Calculated properties

Within DFT-r2SCAN, ScK3F6 (space group C2/m, #12) is found to have an electron band mass of 0.60 m₀. a SrLi2Na2P2(11-20) slab (space group R-3m, #166) (6.6 Å film) was studied in DFT-HSE06, where its mean NN distance equals 2.651 Å, its film thickness (nucleus to nucleus) equals 5.404 Å and its closest atom–atom distance equals 2.370 Å. Within GAM, Ir3NbSi2 (space group P4/mmm, #123) is found to have a DOS near EF (about ±0.4 eV) of 0.638 states/eV per atom. hafnium germanate (space group I41/amd, #141) was studied in MACE-MPA-0 (machine-learned potential), where its V/N equals 11.9 Å³ per atom. In the lab, HfGeO4 (I41/a) shows a volume of 10.34 Å³/atom (diffraction). Within PBEsol+D3(BJ), AgSCO3F3 (space group R-3, #148) is found to have a direction-averaged hole mass mh (harmonic mean) of 2.434 m₀. Within DFT-r2SCAN, a neutral C vacancy in Sc6C2PSe3 (space group P-1) (36-atom cell, from the pure elements) is found to have an energy of formation of 2.10 eV. An ultrathin sheet of TlCaI3 (space group P21/m, #11) (2 layers) was studied in DFT-HSE06, where its electron band mass equals 1.10 m₀. InAu2Pd (space group I-4m2, #119) was studied in DFT-PBEsol, where its Debye characteristic temperature from elastic data equals 177.3 K. A sheet of Zr2S3Se (space group Pmn21) (4 layers) was studied in r2SCAN+D3(BJ), where its cleaving energy equals 0.34 J m⁻². Within DFT (LDA), trinickel boride (space group I-4, #82) is found to have a DOS near EF (about ±0.4 eV) of 0.867 states/eV per atom. Within r2SCAN+D3(BJ), a Sn2AgMgSr(100) slab (space group I-4m2, #119) (9.2 Å film) (remark: doubtful) is found to have a DOS near EF (about ±0.2 eV) of 0.313 states/eV per atom. a NbAlCN(11-20) slab (space group P3m1, #156) (6.4 Å film) was studied in DFT-PBEsol, where its electron affinity χ equals 3.75 eV. Within DFT-r2SCAN, an AgRbO2(100) slab (space group C2/c, #15) (16.3 Å film) is found to have an electron affinity χ of 4.50 eV. Within DFT-PBEsol, Pb_W in tungsten digermanide (space group I4/mmm, #139) (11.1% Pb) is found to have a DOS near EF (about ±0.4 eV) of 0.292 states/eV per atom. The (10-10) surface of SrNi2Ge (space group R-3m) (9.4 Å film) was studied in DFT-HSE06, where its workfunction equals 3.36 eV. PdRhHf4 (space group Cmmm, #65) was studied in PET-OMat-S (machine-learned potential) (remark: without LO-TO splitting), where its highest Γ-point phonon frequency equals 173 cm^-1.